Simulation summary

- MgCdSi2As4 (I-4): GGA-PBEsol formation energy from the elements -0.19 eV/atom
- WLiNaO4 (I-4): PET-OMat-S (machine-learned potential) G_VRH 9.52 GPa, E_VRH 25.64 GPa, stiffness matrix element C11 37.49 GPa, stiffness matrix element C12 21.09 GPa, stiffness matrix element C13 24.90 GPa, stiffness matrix element C33 34.35 GPa
- ScY2LaP4 (P2/m): r2SCAN meta-GGA DOS near E_F (about ±0.4 eV) 0.096 states/eV per atom
- Ga4PdCo2Ir (R-3m): HSE12s (remark: doubtful) mean atomic volume 13.8 Å³ per atom
- CaIrO3-type MgGeO3: HSE06 hybrid DFT theoretical energy gap 4.81 eV; vs observed: MgGeO3 (Pbca): optical gap = 5.68 eV (polycrystal, 295 K, diffuse reflectance)
- VTaHf2S8 (P3m1): r2SCAN+rVV10 formation energy from the elements -1.49 eV/atom
- AgAlSe2O8 (C2/m), at 2 GPa: GGA-PBEsol effective mass of electrons 0.45 m₀
- Co2V (Immm): WC net magnetic moment μ 0.41 μB/atom